Computed values

Q: What does DFT (r2SCAN) give for In3B2P2Sb3 (No. 160) (remark: without LO-TO splitting)?
A: The highest phonon wavenumber at q = 0 (without LO–TO splitting) is 540 cm^-1.

Task: estimate the DFT (PBEsol) result for Rb2CdF2Cl2 (No. 139) (at 1.5 GPa) (remark: without LO-TO splitting).
Answer: highest phonon wavenumber at q = 0 (without LO–TO splitting) 346 cm^-1

Q: What does DFT (r2SCAN) give for Rb4Li2BiSb (No. 38) (-3% uniaxial strain along [001]) (remark: without LO-TO splitting)?
A: The highest phonon wavenumber at q = 0 (without LO–TO splitting) is 440 cm^-1.

Task: estimate the PET-OMAD-S (machine-learned potential) result for Au3Cd2 (I4/mmm) (remark: doubtful: it relaxed to a cell whose proportions differ from the given one's by over 8%; without LO-TO splitting).
Answer: highest phonon wavenumber at q = 0 (without LO–TO splitting) 140 cm^-1

Q: What does PET-OMat-S+D3(BJ) (machine-learned potential) give for Ga2Al3Sb5 (No. 119) (remark: without LO-TO splitting)?
A: The highest phonon wavenumber at q = 0 (without LO–TO splitting) is 343 cm^-1.

Task: estimate the DFT (r2SCAN) result for BaCu2TiTe3Se (No. 1) (remark: without LO-TO splitting).
Answer: highest phonon wavenumber at q = 0 (without LO–TO splitting) 307 cm^-1

Task: estimate the DFT (PBEsol) result for Cu3Ni3Sn2 (Fmmm) (+3% biaxial strain in the (100) plane) (remark: without LO-TO splitting).
Answer: highest phonon wavenumber at q = 0 (without LO–TO splitting) 249 cm^-1

Q: What does DFT-LDA give for V3CuN (Pm-3m) (remark: without LO-TO splitting)?
A: The highest phonon wavenumber at q = 0 (without LO–TO splitting) is 800 cm^-1.

Task: estimate the DFT (PBEsol) result for ZrAuCuZn (No. 216) (remark: without LO-TO splitting).
Answer: highest phonon wavenumber at q = 0 (without LO–TO splitting) 190 cm^-1

Experiment gives unstrained HfSiO4 (I41/amd) a highest zone-centre phonon of 1022 cm⁻¹ (powder, Raman spectroscopy).
Task: estimate the DFT (r2SCAN) result for HfSiO4 (I41/amd) (-3% biaxial strain in the (001) plane) (remark: without LO-TO splitting).
Answer: highest phonon wavenumber at q = 0 (without LO–TO splitting) 1073 cm^-1

Q: What does PET-OMat-S (machine-learned potential) give for VCoGa2 (No. 123) (remark: without LO-TO splitting)?
A: The highest phonon wavenumber at q = 0 (without LO–TO splitting) is 265 cm^-1.

Task: estimate the DFT (PBEsol) result for Ti5Ga (Cmmm) (+2% uniaxial strain along [001]) (remark: without LO-TO splitting).
Answer: highest phonon wavenumber at q = 0 (without LO–TO splitting) 256 cm^-1

Task: estimate the DFT (PBEsol) result for InAl3P2As2 (No. 38) (+2.4% uniaxial strain along [100]) (remark: without LO-TO splitting).
Answer: highest phonon wavenumber at q = 0 (without LO–TO splitting) 394 cm^-1

Q: What does DFT (PBEsol) give for NaCl-type magnesium selenide (-0.75% uniaxial strain along [111]) (remark: without LO-TO splitting)?
A: The highest phonon wavenumber at q = 0 (without LO–TO splitting) is 193 cm^-1.

Task: estimate the DFT (r2SCAN) result for RaCaSe2 (R-3m) (remark: without LO-TO splitting).
Answer: highest phonon wavenumber at q = 0 (without LO–TO splitting) 199 cm^-1

Q: What does r2SCAN+D3(BJ) give for ZrSSe (No. 164) (remark: without LO-TO splitting)?
A: The highest phonon wavenumber at q = 0 (without LO–TO splitting) is 330 cm^-1.